Computed values

Sn2Si3Ge5 (space group C2), C substituting for Ge (site 2 of 3), 20% C | HSEsol | calculated widest band gap in the vicinity of the Fermi level: 0.746 eV | calculated ε(lowest unoccupied) − ε(highest occupied): 0.746 eV
TaW2SnSe3S5 (space group P3m1), neutral V(Se) (next to 3 W), 48-atom cell, from the pure elements | PBE+D3(BJ) | formation enthalpy: 3.31 eV
zinc-blende CdTe (space group F-43m) | DFT (PBE) | lattice parameter a: 6.595 Å | D_calc: 5.557 g/cm^3 | mean nearest-neighbour (NN) spacing: 2.856 Å | minimum atomic pair distance r_min: 2.856 Å [experiment: a = 6.481 Å, density = 5.8569 g/cm³ (sphalerite, 298 K, X-ray density)]
NbS2Cl2 (space group C2/m), neutral Nb(i), 30-atom cell | PBE+D3(BJ) | cell spin magnetic moment: 0.999 μB | largest single-site spin moment (m_max): 0.651 μB
scheelite-type zirconium germanate(001) surface, 7.9 Å film | HSE06@PBE | EA: 3.02 eV
Sn4S5Se3 (space group Pm) | PBE+D3(BJ) | lattice parameter a: 6.451 Å | lattice parameter b: 3.732 Å | c-axis length: 11.86 Å
Ti2TaVGe4Si4 (space group C222) | DFT (PBE) (remark: doubtful: it includes the strain energy of another functional's geometry) | ΔH_f: -0.37 eV per atom
InGaAs2 (space group P3m1), neutral V(In) (site 3 of 3), 36-atom cell | DFT (PBEsol) | average nearest-neighbor outward relaxation at the defect site: -0.440 Å | greatest distance moved by any host atom: 0.501 Å
ScIn2Cu3O6 (space group C2/m), (010) surface, 4.9 Å film | DFT (r2SCAN) | EA: 3.64 eV
HfZrTi2Si8 (space group C222), neutral V(Si) (next to 2 Hf, 9 Si and 3 Ti), 36-atom cell | DFT (PBEsol) | average nearest-neighbor outward relaxation at the defect site: -0.033 Å | greatest distance moved by any host atom: 0.406 Å
GaAl4Sb5 (space group Imm2), (100) surface, 8.7 Å film | DFT (PBEsol) | calculated E_gap: 0.63 eV [experiment: Al0.8Ga0.2Sb (alloy, F-43m): band gap = 1.49 eV (300 K, cast ingot, p-type 8.6e17 to 2.8e18 cm-3, optical)]
In2TeSe, two-dimensional structure | HSE06@PBE (remark: doubtful) | EA: 3.95 eV